Computed values

According to PET-OMat-S (machine-learned potential), In<sub>2</sub>AsAl<sub>2</sub>N<sub>5</sub> [R3m] (remark: without LO-TO splitting) has a maximum zone-center phonon frequency (no LO-TO splitting) of 699 cm-1.

At the MACE-MPA-0 (machine-learned potential) level, PtCuAl<sub>4</sub> [P4/mmm] (remark: without LO-TO splitting) shows a maximum zone-center phonon frequency (no LO-TO splitting) of 335 cm-1.

According to GGA-PBE, ordered Al<sub>0.5</sub>Ga<sub>0.5</sub>Sb [P-4m2] (remark: without LO-TO splitting) has a maximum zone-center phonon frequency (no LO-TO splitting) of 316 cm-1.

According to PET-MAD-S 1.6 (machine-learned potential), SnGeSi12 [R3m] (remark: without LO-TO splitting) has a maximum zone-center phonon frequency (no LO-TO splitting) of 500 cm-1.

According to GFN1-xTB (tight binding), zinc-blende SiGe [F-43m] (-1% uniaxial strain along [111]) (remark: without LO-TO splitting) has a maximum zone-center phonon frequency (no LO-TO splitting) of 340 cm-1. In experiments on Si0.5Ge0.5 (diamond-type random alloy, Fd-3m), the highest zone-centre phonon is 490 cm⁻¹ (film, 300 K, Raman scattering).

According to GGA-PBEsol, MgGeN2 [P3m1] (-1.5% uniaxial strain along [0001]) (remark: without LO-TO splitting) has a maximum zone-center phonon frequency (no LO-TO splitting) of 821 cm-1.

According to PET-OMat-S (machine-learned potential), Co3Pt2Mn2 [I4/mmm] (remark: without LO-TO splitting) has a maximum zone-center phonon frequency (no LO-TO splitting) of 308 cm-1.

According to DFT-LDA, ScCdInO<sub>4</sub> [R3m] (remark: without LO-TO splitting) has a maximum zone-center phonon frequency (no LO-TO splitting) of 596 cm-1.

According to SevenNet-0 (machine-learned potential), alpha-lithium aluminum oxide (remark: without LO-TO splitting) has a maximum zone-center phonon frequency (no LO-TO splitting) of 665 cm-1.

At the GGA-PBEsol level, NaCl-type magnesium telluride (remark: without LO-TO splitting) shows a maximum zone-center phonon frequency (no LO-TO splitting) of 158 cm-1. Experimentally, MgTe (phase not stated) has a zone-centre TO phonon of 235 cm⁻¹ (300 K, Raman spectroscopy).

At the GGA-PBE level, Cu<sub>2</sub>SnPd [P-6m2] (remark: without LO-TO splitting) shows a maximum zone-center phonon frequency (no LO-TO splitting) of 260 cm-1.

At the PET-MAD-S 1.6 (machine-learned potential) level, ThO<sub>2</sub> (thoria) [Fm-3m] (+3.6% shear strain between [001] and [110]) (remark: without LO-TO splitting) shows a maximum zone-center phonon frequency (no LO-TO splitting) of 443 cm-1. In the lab, unstrained ThO2 (Fm-3m) shows a highest zone-centre phonon of 465.7 cm⁻¹ (Raman).

At the GGA-PBE level, Y<sub>2</sub>ScInN<sub>4</sub> [I-4m2] (+3% biaxial strain in the (001) plane) (remark: without LO-TO splitting) shows a maximum zone-center phonon frequency (no LO-TO splitting) of 503 cm-1.

According to GGA-PBEsol, a freestanding sheet of NiBr<sub>2</sub> (nickel(II) bromide) (remark: without LO-TO splitting) has a maximum zone-center phonon frequency (no LO-TO splitting) of 214 cm-1.

At the WC level, B2 MgAg (remark: without LO-TO splitting) shows a maximum zone-center phonon frequency (no LO-TO splitting) of 207 cm-1.

According to PET-OMat-S+D3(BJ) (machine-learned potential), ZnCdCu<sub>4</sub>Si<sub>2</sub>Se<sub>8</sub> [Pm] (remark: without LO-TO splitting) has a maximum zone-center phonon frequency (no LO-TO splitting) of 417 cm-1.

According to PET-OMAD-S (machine-learned potential), TiW<sub>4</sub>Ru<sub>5</sub> [P4/mmm] (remark: without LO-TO splitting) has a maximum zone-center phonon frequency (no LO-TO splitting) of 286 cm-1.

At the PET-MAD-S 1.6 (machine-learned potential) level, rock-salt silver(I) fluoride [Fm-3m] (+2.4% uniaxial strain along [001]) (remark: without LO-TO splitting) shows a maximum zone-center phonon frequency (no LO-TO splitting) of 215 cm-1. As measured, unstrained AgF (NaCl structure, Fm-3m) has a zone-centre TO phonon of 5.1 THz, or 170 cm⁻¹.

According to MACE-MPA-0 (machine-learned potential), Au4Co2Pd3Sb3 [P3m1] (remark: without LO-TO splitting) has a maximum zone-center phonon frequency (no LO-TO splitting) of 246 cm-1.

At the PET-OMat-S (machine-learned potential) level, hexagonal-diamond germanium [P6<sub>3</sub>/mmc] (-3% biaxial strain in the (0001) plane, other dimensions held) (remark: without LO-TO splitting) shows a maximum zone-center phonon frequency (no LO-TO splitting) of 298 cm-1. Experiment gives unstrained Ge (4-layer polytype, P63/mmc) a highest zone-centre phonon of 299 cm⁻¹ (powder, Raman).

At the CHGNet 0.3.0 (machine-learned potential) level, GeSi3 [P3m1] (remark: without LO-TO splitting) shows a maximum zone-center phonon frequency (no LO-TO splitting) of 375 cm-1. Experiment gives Si0.75Ge0.25 (diamond-type random alloy, Fd-3m) a highest zone-centre phonon of 502 cm⁻¹ (film, 300 K, Raman scattering).

According to PET-MAD-S 1.6 (machine-learned potential), cubic strontium hafnate [Pm-3m] (at 2 GPa) (remark: without LO-TO splitting) has a maximum zone-center phonon frequency (no LO-TO splitting) of 604 cm-1.

At the PBE+D3(BJ) level, 2H-tungsten diselenide (at 1.5 GPa) (remark: without LO-TO splitting) shows a maximum zone-center phonon frequency (no LO-TO splitting) of 309 cm-1. In experiments on WSe2 (P63/mmc) at ambient pressure, the highest zone-centre phonon is 310 cm⁻¹ (resonant Raman scattering).

At the EAM (force field) level, Co<sub>9</sub>Pt<sub>2</sub>Pd [P4/mmm] (remark: without LO-TO splitting) shows a maximum zone-center phonon frequency (no LO-TO splitting) of 278 cm-1.

According to PET-OMAD-S (machine-learned potential), GaAlAs2 [P3m1] (remark: without LO-TO splitting) has a maximum zone-center phonon frequency (no LO-TO splitting) of 348 cm-1.

According to PBE+D3(BJ), alpha-hafnium nitride bromide (remark: without LO-TO splitting) has a maximum zone-center phonon frequency (no LO-TO splitting) of 679 cm-1.

At the EAM (force field) level, TiPd5 [F-43m] (remark: without LO-TO splitting) shows a maximum zone-center phonon frequency (no LO-TO splitting) of 320 cm-1.

At the SevenNet-0 (machine-learned potential) level, Hf<sub>3</sub>Co<sub>3</sub>Ge<sub>2</sub>Si [P-6] (remark: without LO-TO splitting) shows a maximum zone-center phonon frequency (no LO-TO splitting) of 320 cm-1.

At the CHGNet 0.3.0 (machine-learned potential) level, InSbNi<sub>2</sub>O<sub>6</sub> [R3] (remark: without LO-TO splitting) shows a maximum zone-center phonon frequency (no LO-TO splitting) of 575 cm-1. When InSbNi2O6 (R3) is measured, the highest zone-centre phonon is 702 cm⁻¹ (single crystal, 300 K, polarized Raman scattering).

At the GGA-PBEsol level, Sn<sub>2</sub>HfTiO<sub>6</sub> [Amm2] (remark: without LO-TO splitting) shows a maximum zone-center phonon frequency (no LO-TO splitting) of 730 cm-1.

At the GGA-PBEsol level, ReO3-type tungsten(VI) oxide (+2% uniaxial strain along [001], other dimensions held) (remark: without LO-TO splitting) shows a maximum zone-center phonon frequency (no LO-TO splitting) of 573 cm-1.

At the optB88-vdW level, orthorhombic ruthenium diboride (remark: without LO-TO splitting) shows a maximum zone-center phonon frequency (no LO-TO splitting) of 797 cm-1.